First-principles data

PBEsol predicts that CuRhAl2 (P4/mmm) has a D(E) averaged from about 0.4 eV below to about 0.4 eV above EF of 0.362 states/eV per atom and a highest Gamma-point phonon wavenumber of the calculated cell of 345.7 cm^-1. SOGGA11 gives Ge4MgSSe4 (R3m) a calculated bandgap of 0.16 eV. r²SCAN predicts that La2YRh3C6 (C2) has a formation energy per atom of -0.48 eV per atom. vdW-DF3-opt2 gives KCuC2 (P4/mmm) a CBM effective mass of 0.53 mₑ. MS1 gives vanadium tetraphosphide (C2/c) (-1.6% biaxial strain parallel to (100)) a D(E) averaged from about 0.2 eV below to about 0.2 eV above EF of 0.440 states/eV per atom. PBEsol predicts that Ge5Si2C (Cmm2) (at 4 GPa) (remark: without LO-TO splitting) has a highest-frequency Γ mode without LO–TO splitting of 621 cm^-1. r²SCAN+D3(BJ) gives GaBrI2 (P-1) a lowest zone-center optical phonon frequency (negative if imaginary) of 20.44 cm^-1. r²SCAN gives YCuOTe (P4/nmm) a bulk modulus B of 82 GPa. B3PW91 predicts that Sr2CdO3 (I4/mmm) has a calculated bandgap of 3.18 eV. mBEEF predicts that La4S2TeSeH4 (C2/m) (+0.8% biaxial strain parallel to (001)) has an energy relative to the unstrained structure of 0.964 meV per atom and an average of the two in-plane principal stresses (tension taken as positive) of 1.167 GPa. MS2 predicts that V2PdN (P6_3/mmc) has a formation energy per atom of -0.76 eV per atom. LDA gives ZnAlBS4 (I-4) a single-crystal elastic constant C13 of 63.84 GPa, a single-crystal elastic constant C33 of 103.7 GPa, a single-crystal elastic constant C44 of 56.35 GPa, a Poisson's ratio from the Hill-averaged bulk and shear moduli of 0.281, a longitudinal sound velocity vl (polycrystalline) of 6.220 km/s and a S-wave velocity of the polycrystalline material of 3.431 km/s. HSE06 gives VW2B2 (P4/mbm) a D(E) averaged from about 0.2 eV below to about 0.2 eV above EF of 0.303 states/eV per atom. HSE06 gives CaBi2O6 (P-31m) a length of lattice vector a of 5.503 angstrom, a unit cell dimension c of 5.043 angstrom, a density of 6.955 g/cm^3, an average nearest-neighbor distance of 2.131 angstrom, a smallest first-neighbour distance of calcium of 2.427 angstrom and a distance from Ca to its farthest first-shell neighbor of 2.427 angstrom. HSE06 predicts that TaNb3W2Mo2 (I4mm) has a longitudinal sound velocity vl (polycrystalline) of 5.126 km/s, a S-wave velocity of the polycrystalline material of 2.282 km/s and a Debye characteristic temperature from elastic data of 300.8 K. SevenNet-l3i5 (machine-learned potential) predicts that Mo4Cu3Pt (Fmm2) has a lowest zone-center optical phonon frequency (negative if imaginary) of -46.58 cm^-1. PBEsol gives GeVCSn (Cc) (at 5 GPa) a volume per atom of 14.6 Å³/atom. r²SCAN gives Au2AgNiIn2 (C2) (+3% biaxial strain in the (010) plane, other dimensions held) (remark: without LO-TO splitting) a highest-frequency Γ mode without LO–TO splitting of 182 cm^-1. PET-MAD-S 1.6 (machine-learned potential) gives ScAl2GaN4 (Pmm2) (remark: without LO-TO splitting) a highest-frequency Γ mode without LO–TO splitting of 723 cm^-1. PBEsol+D3(BJ) gives InAl4N2Sb3 (R3m) a calculated bandgap of 0.00 eV. HLE17 gives ScBiO4 (Cmmm) a harmonic average of the effective mass of holes over crystal directions of 2.071 mₑ. r²SCAN gives BaMg2H6 (P4/mmm) (remark: without LO-TO splitting) a highest-frequency Γ mode without LO–TO splitting of 1794 cm^-1. optB86b-vdW gives ZrAl2Ga (P4/mmm) a D(E) averaged from about 0.2 eV below to about 0.2 eV above EF of 0.458 states/eV per atom and a ⟨vF⟩ of 7.198 10⁵ m/s. r²SCAN+SOC predicts that Pd2In3 (P-3m1) (+1.2% strain applied along the [0001] axis) (remark: doubtful) has an energy relative to the unstrained structure of 1.129 meV per atom. HSE06 gives MgZn3S3Se (Cm) a calculated bandgap of 3.18 eV. HSE06 predicts that HfTiLi2 (P4mm) (lattice parameters set to HfTiAg2 values) has a calculated bandgap of 0.00 eV. DD-r²SCANH gives Ga2AlN3 (P3m1) (+3% axial strain along [0001] at fixed cross-section) a calculated bandgap of 3.77 eV. Measurements on Ga2AlN3 (alloy, P63mc) find a band gap of 4.09 eV (film, photoluminescence peak). PBEsol gives LiIn2SbS2 (I-4m2) a volume per atom of 25.9 Å³/atom. PET-OMat-S+D3(BJ) (machine-learned potential) gives Mg3ZnSe2Te2 (R3m) a formation energy per atom of -0.89 eV per atom. PET-OMat-S (machine-learned potential) predicts that InGa3P2Sb2 (P3m1) (+1.5% biaxial strain parallel to (0001)) has an energy relative to the unstrained structure of 4.333 meV per atom and an average of the two in-plane principal stresses (tension taken as positive) of 1.689 GPa. GW (G0W0@r²SCAN) gives Sr2Sb2O2S3 (C2/m) a calculated Eg^dir of 2.056 eV. In experiments on Sr2Sb2O2S3 (P21/c), the band gap is 2.44 eV (powder, diffuse reflectance). optB88-vdW gives BaAg2Sn2 (I4/mmm) (-0.75% biaxial strain parallel to (100)) a D(E) averaged from about 0.2 eV below to about 0.2 eV above EF of 0.383 states/eV per atom, an energy relative to the unstrained structure of 0.885 meV per atom and an average of the two in-plane principal stresses (tension taken as positive) of -0.702 GPa.